Simulation summary

According to DFT (LDA), ordered Ge<sub>0.25</sub>Si<sub>0.75</sub>O<sub>2</sub> (#5) (ε<sub>biax</sub> = -2% in the (100) plane) has a length of lattice vector a of 6.966 Å, a b lattice parameter of 6.799 Å, a unit-cell edge length c of 6.686 Å, a mass per unit volume of 2.988 g/cm^3, a mean NN distance of 1.623 Å and a shortest bond length from Si to its first coordination sphere of 1.609 Å.
According to PBE+U, Rb<sub>5</sub>Co<sub>2</sub>FeO<sub>6</sub> (#122) has a max. atomic spin moment m<sub>s</sub> of 4.090 μB.
According to PET-OMat-S (machine-learned potential), ordered Ga<sub>0.2</sub>Sc<sub>0.8</sub>N (#87) has an average volume per atom of 11 Å3/atom.
At the PBE+U level, Rb<sub>3</sub>Mg<sub>2</sub>NiF<sub>9</sub> (#194) shows a max. atomic spin moment m<sub>s</sub> of 1.850 μB.
According to r2SCAN+rVV10, ordered Si<sub>0.5</sub>Sn<sub>0.5</sub> (#119) (remark: doubtful: it includes the strain energy of another functional's geometry) has a ΔH<sub>f</sub> of 0.4 eV/atom.
At the PBE+U level, VAsO4F (C2/c) shows a length of lattice vector a of 7.515 Å, a b lattice parameter of 7.544 Å, a unit-cell edge length c of 7.445 Å and a lattice angle β of the conventional cell of 118.4 deg.
According to DFT-PBE, Sn<sub>2</sub>Si<sub>2</sub>Ge<sub>3</sub>C (#8) has a computed band gap of 0.0 eV.
At the PBE+U level, Cs2KNiF6 (Fm-3m) shows a ΔH<sub>f</sub> of -2.7 eV/atom.
At the PET-OMAD-S (machine-learned potential) level, Cs<sub>2</sub>Tl<sub>2</sub>BrCl<sub>5</sub> (#107) (uniaxial strain ∥ [100]: -3.6%, transverse dimensions constant) shows an E<sub>strain</sub> of 4.143 meV per atom and an applied uniaxial stress (σ > 0 for tension) of -1.128 GPa.
According to DFT-PBE, a nanosheet of WO<sub>2</sub> has a lowest optical-branch frequency at the BZ center (negative for an imaginary mode) of 472.2 cm⁻¹.
At the r2SCAN+D3(BJ) level, AlBNAs (P-6m2) (at 0.5 GPa) shows a length of lattice vector a of 3.230 Å, a unit-cell edge length c of 7.455 Å, a mass per unit volume of 3.124 g/cm^3, a mean NN distance of 1.865 Å and a ⟨d⟩ from the Al site to its 3 NNs of 1.865 Å.
At the vdW-DF-cx level, WReTe<sub>4</sub> (#187) shows a ΔH<sub>f</sub> of 0.2 eV/atom.
According to DFT-PBEsol, ordered Ga<sub>0.875</sub>Al<sub>0.125</sub>P (#115) (ε<sub>biax</sub> = -1.2% in the (001) plane) has a computed minimum direct energy gap of 1.468 eV.
At the DFT-PBEsol level, BaAl<sub>4</sub> (#139) (pressurized to 6 GPa) shows a computed band gap of 0.0 eV.
According to revPBE, a nanosheet of ordered AlSe<sub>0.5</sub>S<sub>0.5</sub> (under an in-plane biaxial strain of +6%) has an average electron effective mass of 0.38 mₑ.
At the DFT-PBEsol level, Mn<sub>2</sub>CoNi (#47) shows a maximum distance from Mn to its first-shell neighbors of 2.492 Å.
According to PET-OMAD-S (machine-learned potential), cubic perovskite RbZnF<sub>3</sub> (#221) (ε<sub>biax</sub> = -1% in the (110) plane) has an E<sub>strain</sub> of 1.229 meV per atom and a mean biaxial stress (tension positive) of -1.437 GPa.
At the PET-OMat-S (machine-learned potential) level, monoclinic WP<sub>2</sub> shows an average volume per atom of 15 Å3/atom. Measurements on it find a volume of 14.60 Å³/atom (diffraction).
According to DFT-PBEsol, A15 Mo<sub>3</sub>Al (#223) (ε<sub>biax</sub> = +2.4% in the (001) plane) has an average volume per atom of 15 Å3/atom.
At the DFT-PBE level, AuZn3 (Pm-3m) (remark: without LO-TO splitting) shows a highest optical phonon frequency at Γ of 191 cm⁻¹.
According to DFT-r2SCAN, WMo<sub>2</sub>N<sub>3</sub> (#187) has a mean density of states in a window of roughly ±0.4 eV centred on E<sub>F</sub> of 0.448 states/eV per atom.
According to HSE06@PBE, ordered Mg<sub>0.5</sub>Zn<sub>0.5</sub>O (#12) has a computed band gap of 3.9 eV. Measurements on Mg0.5Zn0.5O (alloy, P63mc) find a band gap of 4.5 eV (film).
According to DFT-PBEsol, Zn<sub>2</sub>SnSiO<sub>6</sub> (#146) (ε<sub>biax</sub> = +2.4% in the (0001) plane) has a perpendicular strain ε<sub>⊥</sub> along the (0001) normal of -1.598 %.
At the WC level, Mg5ZnS6 (C2/m) (-2% uniaxial strain along [100]) shows an average volume per atom of 17 Å3/atom.
According to DFT-PBE, YAl2N3 (Immm) has a hole effective mass m<sub>h</sub>* harmonically averaged over directions of 0.404 mₑ.
At the DFT-r2SCAN level, ordered RuSn<sub>0.25</sub>Si<sub>0.75</sub> (#146) shows a ΔH<sub>f</sub> of -0.4 eV/atom.
According to RPBE, MgBi<sub>2</sub>TiO<sub>6</sub> (#146) (under biaxial strain of +1.6% in the (0001) plane, other dimensions fixed) (remark: doubtful) has a hole effective mass m<sub>h</sub>* harmonically averaged over directions of 1.561 mₑ.
At the PBE+D3 level, ordered In0.5Ga0.5AlO3 (Cm, monoclinic) (remark: doubtful) shows a hole effective mass m<sub>h</sub>* harmonically averaged over directions of 4.536 mₑ.
At the DFT-PBE level, Ni<sub>5</sub>Ga<sub>3</sub>Sn<sub>2</sub> (#63) shows a ΔH<sub>f</sub> of -0.3 eV/atom.
According to mBJ, In<sub>2</sub>Al<sub>8</sub>P<sub>5</sub>Sb<sub>5</sub> (#8) (+3% strain applied along the [010] axis) has a hole effective mass m<sub>h</sub>* harmonically averaged over directions of 0.402 mₑ.
According to DFT (LDA), TaNb3N4 (P3m1) (at 6 GPa) has a mean density of states in a window of roughly ±0.2 eV centred on E<sub>F</sub> of 0.529 states/eV per atom.
At the DFT-PBEsol level, a sheet of InGaS2 (+1% uniaxial strain along a shortest lattice vector) shows a computed band gap of 2.0 eV.